With GGA-PBEsol, we obtain for Sc3Ir2Cu (space group P4/mmm) (remark: without LO-TO splitting) a highest phonon wavenumber at q = 0 (without LO–TO splitting) of 324 cm⁻¹.
With PBEsol+D3(BJ), we obtain for As4Hg2SiSn (space group I-4, No. 82) a volume of 25.6 Å³ per atom.
With SevenNet-0 (machine-learned potential), we obtain for GeSr2 (space group Fm-3m, No. 225) (under uniaxial strain of -0.5% in the [111] direction) a volume of 37.5 Å³ per atom. In the lab, unstrained GeSr2 (Pnma) shows a volume of 33.67 Å³/atom (diffraction).
Calculations on ZnCdAl2I8 (space group P1) with rVV10 yield an enthalpy of formation of -0.91 eV atom⁻¹.
With r²SCAN, we obtain for BaLu2O4 (space group Fd-3m, No. 227) an enthalpy of formation of -3.54 eV atom⁻¹.
Calculations on AlCd4 (space group Immm, No. 71) with r²SCAN (remark: doubtful) yield a N(E) within ~0.2 eV of E_F of 0.311 states/eV per atom.
With r²SCAN, we obtain for In3GaS3Se3 (space group R3) (-2% biaxial strain in the (0001) plane) an out-of-plane strain normal to (0001) of 1.715 %.
Calculations on Cu2ZnHfS2Te2 (space group Fmm2) (at 4 GPa) with r²SCAN yield an a-axis lattice constant of 8.166 Å, a cell parameter along the b axis of 7.967 Å, a c-axis length of 10.95 Å, a mass per unit volume of 6.435 g/cm³, a mean nearest-neighbour distance of 2.356 Å and a ⟨d_NN⟩ (Hf site, 4-fold coordination) of 2.557 Å.
With EAM (force field), we obtain for AgAlZr2 (space group P4/mmm, No. 123) a lowest Γ-point phonon frequency excluding acoustic modes (imaginary reported as negative) of 80.40 cm⁻¹.
With BLYP, we obtain for Ba2TaO4 (space group I4/mmm) a N(E) within ~0.2 eV of E_F of 0.393 states/eV per atom.
With LDA, we obtain for CdMgSSe (space group P63mc, No. 186) an enthalpy of formation of -0.95 eV atom⁻¹.
Calculations on AlAs3BGa (space group P3m1, No. 156) with SevenNet-0 (machine-learned potential) yield a Voigt–Reuss–Hill shear modulus of 32.49 GPa, an E_VRH of 84.71 GPa, an elastic constant C11 of 108.4 GPa, an elastic constant C12 of 47.85 GPa, an elastic constant C13 of 45.69 GPa and an elastic constant C33 of 159.9 GPa.
With r2SCAN+D3(BJ), we obtain for Ca2O7Ta2 (space group C2/m, No. 12) a volume of 15.9 Å³ per atom. As measured, Ca2O7Ta2 (Fd-3m) has a volume of 12.67 Å³/atom (diffraction).
With GGA-PBEsol, we obtain for AlPd4Zn3 (space group I4/mmm, No. 139) (remark: without LO-TO splitting) a highest phonon wavenumber at q = 0 (without LO–TO splitting) of 283 cm⁻¹.
With HSE, we obtain for Br5ClCs2Pb (space group I4mm, No. 107) a lowest Γ-point phonon frequency excluding acoustic modes (imaginary reported as negative) of 17.40 cm⁻¹.
With HSE, we obtain for CaCdO2 (space group P3121, No. 152) an enthalpy of formation of -1.90 eV atom⁻¹.